DFT results

We ran PBEsol on a (110) thin film of Ta₈Rh (about 14 Å thick, with V for the outermost Ta) and found that its electronic DOS in a window of about ±0.2 eV centered on the Fermi energy is 1.217 states/eV per atom, its DOS spin polarization near EF is 13.46 % and its highest spin magnetic moment among all atomic sites is 1.397 Bohr magnetons.
When Li₂AlBSe₄ [C2, monoclinic] is calculated with evGW0@r²SCAN, the theoretical VBM–CBM gap is 3.9 eV.
As measured, undoped TiS3 (P21/m) has a band gap of 1.3 eV. We ran HSE06+D3(BJ) on Ge substituting for S (site 2 of 3) in TiS3 [P21/m] (1 in 24) (remark: doubtful: the moment doesn't fit the electron count, so bands are partly filled on this k-mesh) and found that its theoretical widest band gap in the vicinity of the Fermi level is 0.562 eV, its theoretical HOMO-LUMO gap is 0.000 eV, its total spin magnetic moment of the cell is 1 Bohr magnetons and its highest spin magnetic moment among all atomic sites is 0.359 Bohr magnetons.
We ran HSE12 on WTiO₄(110) surface [I4₁md, tetragonal] (11.9 Å film) (remark: doubtful: it includes the strain energy of another functional's geometry) and found that its surface formation energy is 0.6 J/m^2.
When a freestanding sheet of PtSe₂ [R3̄m, rhombohedral] (2 layers) is calculated with HSE12s, the ionization energy is 5.8 eV.
When MgZn2Hg2S3Se2 [C2] is calculated with r2SCAN, the V/N is 24 Å³/atom.
We ran r2SCAN on the point defect Hf_Zr in Zr₃Au₃Cu₂ [P6̄2m, hexagonal] (1 in 9) and found that its electronic DOS in a window of about ±0.4 eV centered on the Fermi energy is 0.829 states/eV per atom.
We ran HSE06 on the neutral point defect V_Au (site 4 of 4) in AuAgIn [P3m1, trigonal] (48-atom cell) (remark: doubtful) and found that its electronic DOS in a window of about ±0.4 eV centered on the Fermi energy is 0.244 states/eV per atom.
We ran PBEsol on Co₃RhAs₄P₄ [P1, triclinic] and found that its strong-absorption edge at α = 10 × 10⁴ cm⁻¹ is 0.976 eV, its reflectance R at λ = 589 nm is 51.70 %, its refractive index at 589 nm is 5.439, its k (589 nm) is 1.892, its refractive index at 193 nm is 1.380 and its k (193 nm) is 2.570.
We ran LDA on the point defect Ir_Co in B2 ScCo (1 in 16) (remark: doubtful: it includes the strain energy of another functional's geometry) and found that its substitution energy is -1.2 eV.
When the point defect Mg_In (site 1 of 2) in CaIn₆Sn [P4/mmm, tetragonal] (1 in 24) is calculated with N12, the substitution energy is 0.1 eV.
We ran r2SCAN on HfNbCSn(112̄0) surface [P3̄m1, trigonal] (4.9 Å film) and found that its surface formation energy is 2.1 J/m^2.
When Sr₄PbS₅ [I4/mmm, tetragonal] is calculated with PBEsol, the harmonic average of the effective mass of holes over crystal directions is 0.224 m_0, the Hill shear modulus is 33.07 GPa, the Young's modulus (Voigt–Reuss–Hill average) is 82.54 GPa, the elastic tensor component C11 is 97.99 GPa and the elastic tensor component C12 is 47.61 GPa.
We ran LDA on the neutral point defect Hᵢ in KLuO₂ [P6₃/mmc, hexagonal] (32-atom cell) (remark: doubtful) and found that its total spin magnetic moment of the cell is 0.000 Bohr magnetons and its highest spin magnetic moment among all atomic sites is 0.000 Bohr magnetons.
When perovskite CdSnO₃(100) surface (11.2 Å film) is calculated with HSE06, the ionization energy is 7.3 eV.
We ran GFN1-xTB (tight binding) on Ga8P6AsSb [Amm2] and found that its Hill shear modulus is 34.53 GPa, its Young's modulus (Voigt–Reuss–Hill average) is 88.11 GPa, its Voigt-Reuss-Hill Poisson ratio ν_VRH is 0.276 and its Vickers hardness (empirical model) is 5.214 GPa.
We ran HSE06 on Zr₆CI₁₂ [R3̄, rhombohedral] and found that its theoretical widest band gap in the vicinity of the Fermi level is 1.202 eV and its theoretical HOMO-LUMO gap is 0.667 eV.
We ran LDA on In₂HfCl₂Br₄(001) surface [C2/m, monoclinic] (11.9 Å film) and found that its electron affinity χ is 4.0 eV.
Measurements on undoped ZnTe (F-43m) find a band gap of 2.39 eV (2 K). We ran evGW0@r²SCAN on the point defect Ca_Zn in zinc-blende ZnTe (1 in 16) and found that its theoretical widest band gap in the vicinity of the Fermi level is 2.448 eV and its theoretical HOMO-LUMO gap is 2.448 eV.
We ran PBEsol on the neutral point defect Al_Pt in Ir₃PtAl₄ [P4/mmm, tetragonal] (32-atom cell, from the pure elements) and found that its E_form is 2.2 eV.
When the neutral point defect V_C (next to 3 Hf and 3 Mo) in Hf₃MoC₂Si₂ [P3m1, trigonal] (32-atom cell) is calculated with r2SCAN, the electronic DOS in a window of about ±0.4 eV centered on the Fermi energy is 0.336 states/eV per atom.
When Cd₂HgSe₂Te [Cm, monoclinic] is calculated with PET-OMat-S (machine-learned potential), the minimum optical phonon frequency ω_min at the Γ point (imaginary modes negative) is 25.11 cm⁻¹.
We ran PBEsol on the neutral point defect Baᵢ in Ba₃Sc₂O₇ [I4/mmm, tetragonal] (24-atom cell, from the pure elements) and found that its E_form is -2.5 eV.
We ran r²SCAN+rVV10 on the point defect Pd_Si in Ti₃C₂Si MAX phase (1 in 8) and found that its electronic DOS in a window of about ±0.4 eV centered on the Fermi energy is 0.330 states/eV per atom.